Calculated properties

L10 TiRh (uniaxially strained by -3% along [001]) was studied in PET-MAD-S 1.6 (machine-learned potential), where its volume equals 14.8 Å³/atom. In the lab, unstrained TiRh (P4/mmm) shows a volume of 14.60 Å³/atom (diffraction).

Within DFT-r2SCAN, Cu4Al3Sn3 intermetallic (P3m1, #156) is found to have a formation energy of -0.03 eV/atom.

Within PBEsol+DMFT, calcium ruthenium carbide (CaRuC) (P4/nmm, #129) is found to have a largest lasting moment of a d shell in the paramagnet of 0.038 μB, a largest instantaneous moment of a d shell of 1.486 μB and a mass enhancement of the quasiparticles of 1.047.

strontium gold oxide (SrAuO2) (C2/m, #12) (uniaxially strained by -0.5% along [010]) was studied in MS-B86bl, where its mean electron effective mass equals 0.56 m_e.

Within rev-vdW-DF2, titanium zirconium platinum sulfide (TiZrPtS6) (P3m1, #156) (1 GPa) is found to have a density of states within about 0.2 eV of the Fermi level of 0.144 states/eV per atom.

Within DFT-HSE06, KPH (P1, #1) is found to have a bulk modulus of 12 GPa.

chromium cobalt telluride (CrCo2Te4) (C2/m, #12) (using the CrRh2Te4 cell parameters) was studied in PBEsol+DMFT, where its largest lasting moment of a d shell in the paramagnet equals 3.591 μB and its largest instantaneous moment of a d shell equals 3.797 μB.

Within DFT-PBEsol, Ta2Ga (I4/mmm) (on the lattice of Ta2Cd) is found to have a density of states within about 0.2 eV of the Fermi level of 0.957 states/eV per atom, a mean Fermi velocity of 3.157 10⁵ m/s, an elastic constant C11 of 139.8 GPa, an elastic constant C12 of 156.3 GPa, an elastic constant C13 of 62.42 GPa and an elastic constant C33 of 121.4 GPa.

Within SOGGA, ordered PbMnS0.5Te1.5 (C2/m, #12) (remark: not the ground state; doubtful: it includes the strain energy of another functional's geometry) is found to have a formation energy of -0.09 eV/atom.

hafnium cobalt germanide (Hf2Co3Ge) (P6_3/mmc, #194) was studied in DFT-PBEsol, where its lattice constant a equals 4.966 Å, its lattice constant c equals 7.613 Å, its density equals 12.39 g/cm³ and its mean distance to the nearest neighbour equals 2.522 Å.

Hf3Nb3Pt2 intermetallic (Pmm2, #25) (using the Ta3Nb3Pt2 cell parameters) was studied in r2SCAN+SOC, where its density of states within about 0.2 eV of the Fermi level equals 0.555 states/eV per atom.

SbAs5S3Se6 (Cm) (-3% uniaxial strain along [100]) was studied in rev-vdW-DF2 (remark: doubtful: the gap is so narrow that the bands may be inverted), where its mean electron effective mass equals 0.13 m_e.